NaMoO$_{3}$ [No. 167] (started as R3c) was studied in DFT (PBE), where its density of states N(E) averaged over approximately E$_{F}$ ± 0.2 eV equals 0.219 states/eV per atom. TaMoS$_{4}$ [No. 187] (-2% biaxial strain in the (0001) plane) was studied in optB88-vdW, where its density of states N(E) averaged over approximately E$_{F}$ ± 0.2 eV equals 0.391 states/eV per atom. bcc Co was studied in RPBE, where its density of states N(E) averaged over approximately E$_{F}$ ± 0.2 eV equals 1.480 states/eV per atom, its average v$_{F}$ equals 3.313 10⁵ m/s, its DOS spin polarization near E$_{F}$ equals -79.67 % and its largest local magnetic moment (spin contribution) equals 1.861 μB. Experiment gives Co (Im-3m) an ordered moment of 1.7 μB (film, for Co). Within DFT (PBE), CsCl-type VRu (-1% biaxial strain in the (001) plane) is found to have a density of states N(E) averaged over approximately E$_{F}$ ± 0.2 eV of 1.640 states/eV per atom, an average v$_{F}$ of 2.951 10⁵ m/s, an E$_{strained}$ − E$_{unstrained}$ of 2.193 meV/atom and a ⟨σ$_{∥}$⟩ (tension positive) of -2.235 GPa. MgZr$_{2}$N$_{3}$Cl [No. 123] was studied in BLYP (remark: doubtful), where its density of states N(E) averaged over approximately E$_{F}$ ± 0.2 eV equals 0.126 states/eV per atom. Within DFT (PBE), MoSi2-type Cr$_{2}$Al (+1% uniaxial strain along [110]) is found to have a density of states N(E) averaged over approximately E$_{F}$ ± 0.2 eV of 0.880 states/eV per atom, an average v$_{F}$ of 2.624 10⁵ m/s, an E$_{strained}$ − E$_{unstrained}$ of 1.061 meV/atom and a σ$_{uniaxial}$ (tensile > 0) of 2.950 GPa. Within r2SCAN+rVV10, Hf2TiSe4Te2 [P3m1] (remark: doubtful) is found to have a density of states N(E) averaged over approximately E$_{F}$ ± 0.2 eV of 0.162 states/eV per atom. RhCuAl$_{4}$ [No. 123] (at 2.5 GPa) was studied in r2SCAN meta-GGA, where its density of states N(E) averaged over approximately E$_{F}$ ± 0.2 eV equals 0.419 states/eV per atom. HfPt$_{3}$Si$_{4}$ [No. 6] was studied in DFT (PBE), where its density of states N(E) averaged over approximately E$_{F}$ ± 0.2 eV equals 0.503 states/eV per atom. cubic LaNiO$_{3}$ (at 3 GPa) was studied in DFT-LDA (remark: doubtful), where its density of states N(E) averaged over approximately E$_{F}$ ± 0.2 eV equals 0.288 states/eV per atom. Ni$_{3}$Sn$_{2}$Bi$_{2}$ [No. 12] was studied in optB88-vdW, where its density of states N(E) averaged over approximately E$_{F}$ ± 0.2 eV equals 0.534 states/eV per atom. Within DFT (PBEsol), Co4HfTaSi4 [Cmmm] is found to have a density of states N(E) averaged over approximately E$_{F}$ ± 0.2 eV of 0.486 states/eV per atom. Within DFT-LDA, CaMn2SbBi [P3m1] (+0.8% uniaxial strain along [11-20]) (remark: doubtful) is found to have a density of states N(E) averaged over approximately E$_{F}$ ± 0.2 eV of 0.499 states/eV per atom. Within DFT (PBE), WZr$_{4}$C$_{5}$ [No. 166] (on the lattice of WTi4C5) is found to have a density of states N(E) averaged over approximately E$_{F}$ ± 0.2 eV of 0.260 states/eV per atom. Within r2SCAN meta-GGA, Ta$_{3}$W$_{2}$C$_{5}$ [No. 166] (+1.5% biaxial strain in the (0001) plane) (remark: doubtful) is found to have a density of states N(E) averaged over approximately E$_{F}$ ± 0.2 eV of 0.338 states/eV per atom. Within PBE+D3(BJ), L12 La$_{3}$In is found to have a density of states N(E) averaged over approximately E$_{F}$ ± 0.2 eV of 1.325 states/eV per atom, a modulus of rigidity (Hill average) of 21.11 GPa, an aggregate Young's modulus Y (VRH) of 54.19 GPa, a single-crystal elastic constant C11 of 61.68 GPa, a single-crystal elastic constant C12 of 31.80 GPa and a single-crystal elastic constant C44 of 26.61 GPa. Within r2SCAN meta-GGA, LiTi3O4 [Cmmm] (at 20 GPa) is found to have a density of states N(E) averaged over approximately E$_{F}$ ± 0.2 eV of 0.376 states/eV per atom. GaAlNSb [No. 156] was studied in DFT (PBEsol) (remark: doubtful), where its density of states N(E) averaged over approximately E$_{F}$ ± 0.2 eV equals 0.280 states/eV per atom. Within RPBE, Hf$_{4}$ZrC$_{2}$N$_{3}$ [No. 44] (-1.5% biaxial strain in the (001) plane) is found to have a density of states N(E) averaged over approximately E$_{F}$ ± 0.2 eV of 0.233 states/eV per atom. NbN [No. 216] (on the lattice of HfN) was studied in DFT (PBE), where its density of states N(E) averaged over approximately E$_{F}$ ± 0.2 eV equals 0.783 states/eV per atom. Within DFT (PBE), D022 NbAl$_{3}$ (+1.5% biaxial strain in the (001) plane) is found to have a density of states N(E) averaged over approximately E$_{F}$ ± 0.2 eV of 0.136 states/eV per atom. Within DFT (PBEsol), ordered Mn$_{2}$In$_{0.5}$Al$_{0.5}$C [No. 187] is found to have a density of states N(E) averaged over approximately E$_{F}$ ± 0.2 eV of 0.675 states/eV per atom, a DOS spin polarization near E$_{F}$ of -14.12 % and a largest local magnetic moment (spin contribution) of 1.906 μB. Within revTPSS, Ca$_{2}$SnSb [No. 38] is found to have a density of states N(E) averaged over approximately E$_{F}$ ± 0.2 eV of 0.542 states/eV per atom and an average v$_{F}$ of 4.939 10⁵ m/s. LiAg$_{7}$ [No. 225] (+1.5% shear strain between [001] and [110]) was studied in PBE+rVV10L (remark: doubtful: the k-mesh, or the interpolation on it, may be too coarse), where its density of states N(E) averaged over approximately E$_{F}$ ± 0.2 eV equals 0.294 states/eV per atom. Within DFT (PBE), siderite (FeCO$_{3}$) [No. 167] (+1.6% biaxial strain in the (0001) plane, other dimensions held) is found to have a density of states N(E) averaged over approximately E$_{F}$ ± 0.2 eV of 0.912 states/eV per atom, a DOS spin polarization near E$_{F}$ of -100 %, a largest local magnetic moment (spin contribution) of 3.659 μB, an E$_{strained}$ − E$_{unstrained}$ of 4.799 meV/atom and a ⟨σ$_{∥}$⟩ (tension positive) of 4.864 GPa. Experimentally, unstrained FeCO3 (calcite type, R-3c) has an ordered moment of 5 μB (for Fe, neutron diffraction). Within DFT (PBEsol), NbWSi4 [Amm2] is found to have a density of states N(E) averaged over approximately E$_{F}$ ± 0.2 eV of 0.594 states/eV per atom. NiIn$_{2}$TiO$_{6}$ [No. 187] was studied in r2SCAN meta-GGA, where its density of states N(E) averaged over approximately E$_{F}$ ± 0.2 eV equals 0.143 states/eV per atom. Within r2SCAN+rVV10, VWN$_{2}$ [No. 123] is found to have a density of states N(E) averaged over approximately E$_{F}$ ± 0.2 eV of 0.607 states/eV per atom, an average v$_{F}$ of 3.778 10⁵ m/s, a DOS spin polarization near E$_{F}$ of 11.59 % and a largest local magnetic moment (spin contribution) of 1.851 μB. Within DFT (PBE), Co$_{3}$Pd$_{2}$Ge$_{2}$Si$_{3}$ [No. 65] is found to have a density of states N(E) averaged over approximately E$_{F}$ ± 0.2 eV of 0.529 states/eV per atom. NiAs-type PtBi [No. 194] was studied in DFT (PBEsol), where its density of states N(E) averaged over approximately E$_{F}$ ± 0.2 eV equals 0.463 states/eV per atom and its average v$_{F}$ equals 8.980 10⁵ m/s. Within DFT-LDA, AuPdNi2 [I-4m2] is found to have a density of states N(E) averaged over approximately E$_{F}$ ± 0.2 eV of 1.624 states/eV per atom, an average v$_{F}$ of 2.176 10⁵ m/s, a DOS spin polarization near E$_{F}$ of -75.50 % and a largest local magnetic moment (spin contribution) of 0.610 μB. CuZr [Pm-3m] (+1.5% biaxial strain in the (111) plane) was studied in LDA (VWN), where its density of states N(E) averaged over approximately E$_{F}$ ± 0.2 eV equals 1.421 states/eV per atom, its average v$_{F}$ equals 2.882 10⁵ m/s and its largest local magnetic moment (spin contribution) equals 0.000 μB.